Calculated properties

1. PtNiGeSi [Pm]: DFT-PBE formation enthalpy -0.48 eV per atom
2. GaTe, neutral Ga vacancy in a sheet, under +2.4% of biaxial strain in its plane, 36-atom cell: DFT-HSE06 calculated widest band gap in the vicinity of the Fermi level 0.977 eV, calculated E_gap (HOMO-LUMO) 0.080 eV, net spin magnetic moment per cell 1 μB, max. atomic spin moment ms 0.171 μB
3. fluorite-type CuAl2 [Fm-3m]: DFT-PBE cell volume per atom 16.1 Å^3/atom; vs expt.: CuAl2 (I4/mcm): volume 14.96 Å³/atom (diffraction)
4. Ta4GeC3 [P-43m], neutral Ge vacancy, 64-atom cell: DFT-r2SCAN average DOS within approximately ±0.4 eV of the Fermi level 0.420 states/eV per atom
5. 2H-TaSe2 [P6_3/mmc], neutral Ta vacancy, 24-atom cell, Ta-rich: PBE+D3(BJ) defect formation enthalpy ΔHf 4.06 eV
6. SnSi7 [Pm], neutral Si-on-Sn antisite, under -1% of biaxial strain in the (001) plane ({10-10} on the underlying hexagonal axes), 32-atom cell, Sn-rich: DFT (LDA) (remark: doubtful: it includes the strain energy of another functional's geometry) defect formation enthalpy ΔHf -0.67 eV
7. SiO2 [C2/c], substitutional Ge impurity at the Si site, 1 in 12: DFT-PBEsol substitutional energy 3.74 eV
8. Ti-W compound TiW2 [Fmmm]: DFT-PBEsol average DOS within approximately ±0.2 eV of the Fermi level 0.976 states/eV per atom, average vF 4.629 10⁵ m/s